Q: What does rSCAN give for Mn3CoGa4 [P4/mmm]?
A: The DOS within ~0.2 eV of EF is 0.389 states/eV per atom, the spin polarization ratio near the Fermi energy is -13.50 % and the maximum spin magnetic moment on a single atom is 2.786 μB.

Q: What does PBEsol+SOC give for Ti2Br5Cl [Amm2] (remark: doubtful: the gap is so narrow that the bands may be crossed or inverted)?
A: The computed direct band gap is 0.075 eV.

Q: What does GGA-PBEsol give for YCoZn4 [F-43m] (at 5 GPa)?
A: The computed direct band gap is 0.782 eV.

Q: What does r²SCAN give for Cu2S2SiTe [No. 44]?
A: The computed direct band gap is 1.166 eV.

Q: What does GGA-PBEsol give for Mo3Nb4W2 [No. 164] (+1% biaxial strain in the (0001) plane, other dimensions held) (remark: doubtful)?
A: The DOS within ~0.2 eV of EF is 0.571 states/eV per atom.

Task: estimate the r2SCAN50 result for Al2SSeTe [P1].
Answer: computed band-gap energy 4.47 eV

Q: What does r2SCAN+D3(BJ) give for C6H4ClNO2 [P1] (at 2 GPa)?
A: The mean atomic volume is 9.8 Å^3/atom.
Experimentally, C6H4ClNO2 (P1) at ambient pressure has a volume of 11.08 Å³/atom (90 K, diffraction).

Task: estimate the HSE result for Pt5InAl4 [P4/mmm].
Answer: mean atomic volume 15.1 Å^3/atom

Q: What does LDA give for C28H30O2S2 [No. 2]?
A: The computed band-gap energy is 0.61 eV.

Task: estimate the HSE result for AuFe4Ta [No. 216] (remark: doubtful).
Answer: GH 71.57 GPa, polycrystalline Young's modulus (Hill) 187.8 GPa, second-order elastic constant C11 241.5 GPa, second-order elastic constant C12 129.4 GPa, second-order elastic constant C44 84.29 GPa and isotropic Poisson ratio (VRH) 0.312

Task: estimate the MACE-MPA-0 (machine-learned potential) result for Ge3Hf3O18Y4 [No. 8].
Answer: mean atomic volume 13.0 Å^3/atom

Task: estimate the r2SCAN+D3(BJ) result for CO14 [No. 166] (remark: doubtful: two programs disagree under rVV10).
Answer: mean atomic volume 12.4 Å^3/atom

Q: What does GGA-PBEsol give for Hf6NO [No. 148] (remark: without LO-TO splitting)?
A: The maximum zone-center phonon frequency (no LO-TO splitting) is 542 cm-1.

Q: What does PET-OMAD-S (machine-learned potential) give for Mg4SeTe4Zn [No. 119] (on the lattice of Cd4ZnSeTe4)?
A: The B0 is 35 GPa.

Task: estimate the HSE result for MgPbSSe [No. 160] (at 2 GPa).
Answer: computed direct band gap 1.424 eV

Q: What does LAK give for CoCuSn3 [P63mc]?
A: The computed band-gap energy is 0.00 eV.

Q: What does GGA-PBEsol give for SSn3Te2 [No. 8] (remark: doubtful)?
A: The computed band-gap energy is 0.00 eV.

Task: estimate the HSE result for Sr4ZnCdSi4O2S12 [P-4].
Answer: a-axis lattice constant 9.452 Å, c lattice constant 6.213 Å, theoretical density 3.163 g/cm^3, mean NN distance 2.178 Å, smallest first-neighbour distance of silicon 1.671 Å and largest Si–ligand distance in the first coordination shell 1.671 Å

Q: What does rVV10 give for C10H8Br2F2N2Pd [No. 2]?
A: The computed band-gap energy is 2.33 eV.

Q: What does EAM (force field) give for A15 AuZr3?
A: The mean atomic volume is 23.0 Å^3/atom.
Experimentally, it has a volume of 20.64 Å³/atom (diffraction).

Task: estimate the PET-OMAD-S (machine-learned potential) result for IrV5 [No. 65] (-1.5% biaxial strain in the (100) plane).
Answer: mean atomic volume 12.8 Å^3/atom

Q: What does HSE give for Ca2LaNbO6 [No. 14] (+1% uniaxial strain along [001])?
A: The computed direct band gap is 5.069 eV.

Task: estimate the rev-vdW-DF2 result for CaNi2O4Sb2Se2 [No. 139] (-1.2% uniaxial strain along [110]).
Answer: mean atomic volume 16.3 Å^3/atom

Q: What does HSE06+D3 give for C2F6Zn [P21/c] (at 2 GPa)?
A: The mean atomic volume is 12.1 Å^3/atom.

Q: What does HSE06+D3 give for GeH3Cl (monochlorogermane) [No. 36] (+2% biaxial strain in the (001) plane, other dimensions held)?
A: The mean NN distance is 1.652 Å, the smallest first-neighbour distance of hydrogen is 1.516 Å and the largest H–ligand distance in the first coordination shell is 1.516 Å.

Task: estimate the LDA result for Li5PS4Cl2 [Amm2] (-1.5% uniaxial strain along [010]).
Answer: me* 1.22 m_e

Task: estimate the r²SCAN result for GeSiTiZr3 [No. 187].
Answer: formation energy per atom -0.61 eV per atom

Task: estimate the r2SCAN+D3(BJ) result for AuBr2Li [No. 166] (remark: doubtful: it includes the strain energy of another functional's geometry).
Answer: formation energy per atom -1.01 eV per atom

Q: What does GGA-PBEsol give for Al4GeMn4Si3 [No. 107] (no spin)?
A: The a-axis lattice constant is 5.476 Å, the c lattice constant is 11.08 Å, the theoretical density is 4.845 g/cm^3 and the mean NN distance is 2.418 Å.

Task: estimate the GGA-PBEsol result for RhCo3Ag3Cu [P-4m2].
Answer: DOS within ~0.2 eV of EF 1.109 states/eV per atom, spin polarization ratio near the Fermi energy -68.55 %, maximum spin magnetic moment on a single atom 1.782 μB, magnetocrystalline anisotropy per atom (positive favours an easy axis over an easy plane) -0.109 meV atom⁻¹, uniaxial magnetocrystalline anisotropy constant Ku (positive for easy axis) -1.317 MJ/m³ and orbital moment of the most magnetic element 0.102 μB

Q: What does HSE give for CaN6 [Fddd] (-3.6% biaxial strain in the (100) plane)?
A: The mean atomic volume is 12.9 Å^3/atom.

Q: What does MACE-MPA-0 (machine-learned potential) give for B5Bi2PSb2 [No. 119]?
A: The formation energy per atom is 0.48 eV per atom.